{"formula": "CsFeF6", "sg": "R-3m", "xc": "DFT-r2SCAN", "remark": "without LO-TO splitting", "highest-frequency Γ mode without LO–TO splitting [cm⁻¹]": 682}
{"formula": "ZrSc3Mo6Cr2", "sg": "R3m, #160", "xc": "DFT-r2SCAN", "remark": "without LO-TO splitting", "highest-frequency Γ mode without LO–TO splitting [cm⁻¹]": 311}
{"formula": "BaRh2O6", "sg": "P-31m, #162", "case": "keeping the CaRh2O6 lattice", "xc": "DFT-PBEsol", "remark": "without LO-TO splitting", "highest-frequency Γ mode without LO–TO splitting [cm⁻¹]": 705}
{"formula": "BeCdO2", "sg": "I-42d, #122", "case": "at p = 6 GPa", "xc": "DFT-PBEsol", "remark": "without LO-TO splitting", "highest-frequency Γ mode without LO–TO splitting [cm⁻¹]": 747}
{"formula": "MoRhCu", "sg": "Imm2, #44", "xc": "DFT-PBEsol", "remark": "without LO-TO splitting", "highest-frequency Γ mode without LO–TO splitting [cm⁻¹]": 248}
{"formula": "rocksalt CdO", "case": "+1.6% (001) biaxial strain, out-of-plane dimension fixed", "xc": "DFT-HSE06", "remark": "without LO-TO splitting", "highest-frequency Γ mode without LO–TO splitting [cm⁻¹]": 250, "expt.": "unstrained CdO (rocksalt, Fm-3m): highest zone-centre phonon = 262 cm⁻¹ (infrared measurements)"}
{"formula": "Rb3K3OSe2", "sg": "Fmm2, #42", "xc": "SevenNet-0 (machine-learned potential)", "remark": "without LO-TO splitting", "highest-frequency Γ mode without LO–TO splitting [cm⁻¹]": 299}
{"formula": "NaPt2Se3", "sg": "R-3m, #166", "xc": "Hartree-Fock", "remark": "doubtful: it relaxed to a cell whose proportions differ from the given one's by over 8%; without LO-TO splitting", "highest-frequency Γ mode without LO–TO splitting [cm⁻¹]": 260}
{"formula": "InAl6N7", "sg": "R3m, #160", "case": "uniaxial [0001] strain of +1%, laterally clamped", "xc": "DFT-PBEsol", "remark": "without LO-TO splitting", "highest-frequency Γ mode without LO–TO splitting [cm⁻¹]": 843}
{"formula": "Pd2AuAl", "sg": "P4/mmm, #123", "xc": "DFT (LDA)", "remark": "without LO-TO splitting", "highest-frequency Γ mode without LO–TO splitting [cm⁻¹]": 334}
{"formula": "LiLuNiSn", "sg": "F-43m, #216", "case": "+2% (001) biaxial strain, out-of-plane dimension fixed", "xc": "SevenNet-l3i5 (machine-learned potential)", "remark": "without LO-TO splitting", "highest-frequency Γ mode without LO–TO splitting [cm⁻¹]": 341}
{"formula": "Pt4GaGe", "sg": "P4/mmm", "xc": "DFT-PBEsol", "remark": "without LO-TO splitting", "highest-frequency Γ mode without LO–TO splitting [cm⁻¹]": 257}